Calculated properties

AM05 predicts that Nb2CAs MAX phase has a K_0 of 224 GPa. Experimentally, it has a bulk modulus of 224 GPa (295 K, synchrotron X-ray diffraction in a diamond anvil cell to 41 GPa).

rev-vdW-DF2, Reuss's bound, as under hydrostatic pressure predicts that orthorhombic cesium tetrachloromercurate (Pnma) has a K_0 of 11 GPa.

rev-vdW-DF2 gives zircon-type holmium orthovanadate a K_0 of 141 GPa. Measurements on HoVO4 (I41/amd) find a bulk modulus of 143 GPa (powder, high-pressure X-ray diffraction in argon).

LAK, Reuss's bound, as under hydrostatic pressure predicts that tetragonal TlInSe2 (I4/mcm) has a K_0 of 23 GPa.

revTPSS, Reuss's bound, as under hydrostatic pressure predicts that monoclinic cesium dihydrogen phosphate (P2_1/m) has a K_0 of 18 GPa.

revPBE+D3 predicts that triclinic copper tungstate has a K_0 of 105 GPa. Experimentally, it has a bulk modulus of 139 GPa.

revTPSS predicts that monoclinic CaSi2O5 has a K_0 of 169 GPa. In the lab, it shows a bulk modulus of 178.2 GPa (titanite structure, A2/a, isothermal, high-pressure phase, K' fixed at 4, high-pressure X-ray diffraction).

PBEsol gives CdSiP2 (I-42d) a K_0 of 83 GPa. Experiment gives it a bulk modulus of 97 GPa (chalcopyrite).

PBE predicts that cubic perovskite thallium manganese chloride has a K_0 of 34 GPa.

PBE0 predicts that cubic Ca3Fe2Si3O12 (Ia-3d) has a K_0 of 154 GPa. Experiment gives it a bulk modulus of 159 GPa (garnet, 300 K, natural sample, K' fixed at 4, high-pressure compression).

optB86b-vdW predicts that rock salt strontium oxide (Fm-3m) has a K_0 of 92 GPa. Measurements on it find a bulk modulus of 86.7 GPa (rocksalt).

rev-vdW-DF2 predicts that bcc tungsten has a K_0 of 316 GPa. Experiment gives it a bulk modulus of 311 GPa (293 K).